Calculated properties

- orthorhombic Ag2MgGeSe4 [Ama2, No. 40]: MS1 theoretical E_g 0.43 eV
- GaSbSe [Cm], at 1 GPa: DFT-LDA theoretical E_g 1.02 eV
- AuCoO2 [P63/mmc], -1.5% uniaxial strain along [0001]: HISS+SOC theoretical E_g 1.68 eV
- monoclinic CuGeF4 [C2/c, No. 15], at 3 GPa: r2SCAN meta-GGA theoretical E_g 0.96 eV
- monoclinic Pb2SnHg3As3Sb3 [Cm, No. 8]: optB88-vdW theoretical E_g 0.00 eV
- Mg2Sc2Li [I4/mmm], +1% biaxial strain in the (100) plane: r2SCAN meta-GGA theoretical E_g 0.00 eV
- GaB4AsSb4 [Cm]: HSE06 hybrid DFT theoretical E_g 0.54 eV
- tetragonal K2O [P42/mnm, No. 136]: r2SCAN meta-GGA theoretical E_g 0.97 eV
- Ti5Al2C3 [R-3m], +1% biaxial strain in the (11-20) plane: DFT (PBEsol) theoretical E_g 0.00 eV
- monoclinic MoSnSe4 [Cm, No. 8], at 8 GPa: HSE06 hybrid DFT theoretical E_g 0.00 eV
- orthorhombic InScY2N4 [Pmm2, No. 25]: DFT (PBEsol) theoretical E_g 0.74 eV
- trigonal Ta2Li2SeTe3 [P3m1, No. 156], at 1 GPa: HSE06 hybrid DFT theoretical E_g 0.92 eV
- tetragonal CdAs2 [I4122, No. 98], +1.6% biaxial strain in the (100) plane, other dimensions held: HSEsol theoretical E_g 0.73 eV [measured: unstrained CdAs2 (I4122): band gap = 0.99 eV (300 K, optical absorption)]
- trigonal Cd2PbS3 [P3m1, No. 156]: HSE06 hybrid DFT theoretical E_g 2.26 eV
- monoclinic Bi3SbS3 [P21/m, No. 11]: HSE06 hybrid DFT theoretical E_g 1.08 eV
- β-SnS [Cmcm, No. 63], -0.8% uniaxial strain along [010]: SCAN theoretical E_g 0.38 eV [measured: unstrained SnS (orthorhombic, Pnma): band gap = 1.1 eV (approximate)]